Computed values

PtSn (space group Pm-3m) | SevenNet-l3i5 (machine-learned potential) | mean atomic volume: 19.3 Å³ per atom [measured: PtSn (P63/mmc): volume 19.91 Å³/atom (diffraction)]
Co3ZnC (space group Pm-3m) | DFT-PBEsol | mean atomic volume: 10.1 Å³ per atom
α-LiSiNO, uniaxial strain ∥ [010]: -2.4% | r2SCAN+D3(BJ)-ATM | mean atomic volume: 9.5 Å³ per atom
Ga2PAs (space group Cm), biaxially strained by +4.5% in the (001) plane | PET-OMAD-S (machine-learned potential) | mean atomic volume: 22.5 Å³ per atom
Cs2Ge2Br3I3 (space group Pmmm) | DFT (LDA) | mean atomic volume: 34.8 Å³ per atom
AlGaAsSb (space group R3m) | PET-OMat-S (machine-learned potential) | mean atomic volume: 26.9 Å³ per atom
Si2GeSn (space group R3m) | DFT-PBEsol | mean atomic volume: 24.0 Å³ per atom
PtPd3Si4 (space group Pm) | DFT-r2SCAN | mean atomic volume: 14.9 Å³ per atom
InGaZnO4 (space group R3m), +2% biaxial strain in the (0001) plane | PET-MAD-S 1.6 (machine-learned potential) | mean atomic volume: 11.9 Å³ per atom
Ga3NAs2 (space group P3m1), uniaxial strain ∥ [0001]: -1% | MACE-MPA-0 (machine-learned potential) | mean atomic volume: 19.5 Å³ per atom
Si2GeC (space group Cm), P = 8 GPa | PET-OMat-S (machine-learned potential) | mean atomic volume: 14.4 Å³ per atom
PtFeMn (space group Fmm2), uniaxial strain ∥ [001]: -1.5% | PET-OMat-S (machine-learned potential) | mean atomic volume: 14.1 Å³ per atom
BiPb2ScO6 (space group Amm2) | DFT-r2SCAN | mean atomic volume: 14.7 Å³ per atom
Zr3SnO8 (space group Amm2) | PET-OMat-S (machine-learned potential) | mean atomic volume: 11.7 Å³ per atom
AlScAs2 (space group P3m1), P = 4 GPa | DFT-r2SCAN | mean atomic volume: 24.3 Å³ per atom
Ge4Si (space group C2/m), biaxially strained by -0.8% in the (100) plane | GFN1-xTB (tight binding) | mean atomic volume: 23.6 Å³ per atom